Al2SiS (I-42d), uniaxially strained by +2% along [100] by HSE06 hybrid DFT => calculated smallest direct gap 2.117 eV
LaZn2P2 (lanthanum zinc phosphide) (I4/mmm), in the LaCu2P2 lattice by DFT-LDA => calculated band gap 0.0 eV
As5P3 (P1) by r2SCAN+D3(BJ) => energy of formation 0.0 eV/atom
CdSe (cadmium selenide) (R3m), uniaxially strained by -1% along [1-100] by AM05 => calculated smallest direct gap 0.540 eV; vs measured: unstrained CdSe (P63mc): band gap = 1.7 eV (bulk)
anti-rutile Ti2N, biaxially strained by -1% in the (110) plane by MACE-MPA-0 (machine-learned potential) (remark: without LO-TO splitting) => top optical phonon 585 cm-1
intermetallic CaNi3ZnAl (P2/m), uniaxially strained by -1% along [100] by BEEF-vdW => density of states within about 0.2 eV of the Fermi level 0.561 states/eV per atom, energy relative to the unstrained cell 0.592 meV/atom, uniaxial stress, positive in tension -1.238 GPa
Sc3Rb3TeSe5 (Cm) by DFT-LDA (remark: doubtful: it includes the strain energy of another functional's geometry) => energy of formation -1.6 eV/atom
Mg2PtGaO6 (magnesium platinum gallium oxide) (R3) by HSE06 hybrid DFT => density of states within about 0.4 eV of the Fermi level 0.298 states/eV per atom, shear modulus (Hill average) 80.78 GPa, Young's modulus (Hill average) 213.2 GPa, elastic constant C11 313.2 GPa, elastic constant C12 161.6 GPa, elastic constant C13 134.2 GPa
intermetallic La4Pt2Cu3Ag3 (Fmm2) by HISS (remark: doubtful: it relaxed to a cell whose proportions differ from the given one's by over 8%) => density of states within about 0.4 eV of the Fermi level 0.535 states/eV per atom, energy of mixing from La2PtCu3 and La2PtAg3 in the Pmm2 structure 13.22 meV/atom
Cu3Au-type MnNi3 by WC => net moment 1.1 μB/atom; vs measured: saturation moment per atom = 1.1 μB (Cu3Au type, 0 K, ordered)
MgNi2Si2 (I4/mmm) by GGA-PBEsol => elastic constant C33 223.2 GPa, elastic constant C44 31.65 GPa, Drude plasma energy (mean over directions) 5.377 eV, Drude plasma energy (in the basal plane) 5.332 eV, Drude plasma energy (along c) 5.466 eV, resistivity times mean free path, ρλ (mean over directions) 10.01 10⁻¹⁶ Ω m²
Al4NAs2Sb (I-42m), pressure: 0.5 GPa by HSE06 hybrid DFT => calculated smallest direct gap 1.702 eV
Mg2SiO4 (P-3m1), ε = +3.6% along [11-20], all other strain components zero by r2SCAN meta-GGA => calculated smallest direct gap 5.383 eV; vs measured: unstrained Mg2SiO4 (forsterite, Pnma): band gap = 8.8 eV
Cs2RbRhF6 (R-3) by GGA-PBEsol => static permittivity 9
SnPtMo2S8 (tin platinum molybdenum sulfide) (P-6m2) by MACE-MPA-0 (machine-learned potential) (remark: doubtful: it includes the strain energy of another functional's geometry) => energy of formation -0.3 eV/atom
Ru3Mn3NbTa2Ti3 (Cmm2) by HSE06 hybrid DFT => volume 14 Å³/atom
tetragonal zircon BiVO4 (I41/amd), +2.25% biaxial strain in the (001) plane by PET-OMAD-S (machine-learned potential) => volume 15 Å³/atom; vs measured: unstrained BiVO4 (I41/amd): volume = 14.63 Å³/atom (diffraction)
wolframite-type MoNiO4, uniaxially strained by +1.2% along [100] by PET-OMat-S (machine-learned potential) (remark: not the ground state) => energy relative to the unstrained cell 0.713 meV/atom, uniaxial stress, positive in tension 1.750 GPa
intermetallic BaZnGa2Al (I-4m2), uniaxially strained by +1% along [001] by HSE06 hybrid DFT (remark: without LO-TO splitting) => top optical phonon 248 cm-1
2H-NbS2, biaxially strained by +1.2% in the (0001) plane by r2SCAN+D3(BJ) => lowest optical phonon at the zone centre (negative if imaginary) 34.27 cm⁻¹
ordered Hg0.5Zn0.5S (Pmn2_1) by r2SCAN meta-GGA => energy of formation -0.6 eV/atom
SbB3O6 (C2) by r2SCAN meta-GGA (remark: doubtful: two programs disagree under PBEsol) => lattice constant a 7.138 Å, lattice constant b 4.991 Å
LiSb3O4Cl2 (Amm2), +3% biaxial strain in the (100) plane by PBE0 => volume 17 Å³/atom
NaLiV2S4 (P-3m1) by HSE12 => calculated smallest direct gap 0.976 eV
MnAlF5 (manganese aluminum fluoride) (Immm), (100) in-plane biaxial strain of +2.4%, no out-of-plane cell relaxation by DD-r2SCANH => calculated band gap 9.8 eV
Al2ZnO4 spinel (Fd-3m) by rigid-ion Morse (force field) (remark: without LO-TO splitting) => top optical phonon 959 cm-1; vs measured: highest zone-centre phonon = 758 cm⁻¹ (single crystal, Raman)
BaNbAuAs2 (barium niobium gold arsenide) (I-4m2) by r2SCAN-L (remark: doubtful: it includes the strain energy of another functional's geometry) => energy of formation -0.6 eV/atom
Pt3Cd (R-3m) by GGA-PBEsol => volume 16 Å³/atom
intermetallic CrAg8 (I4/mmm) by r2SCAN meta-GGA => energy of formation 0.1 eV/atom
NaLi2AgI4 (sodium lithium silver iodide) (I-42m) by r2SCAN meta-GGA => lowest optical phonon at the zone centre (negative if imaginary) 35.30 cm⁻¹, mean electronic relative permittivity 3.191, long-wavelength refractive index (mean over directions) 1.786, birefringence (extraordinary less ordinary index) 0.025
chalcopyrite SnZnP2, biaxially strained by +2.4% in the (100) plane by GGA-PBEsol => energy relative to the unstrained cell 8.252 meV/atom, mean in-plane stress, positive in tension 2.408 GPa
In2Ga2As3Sb (Cmm2) by HSE06 hybrid DFT => volume 27 Å³/atom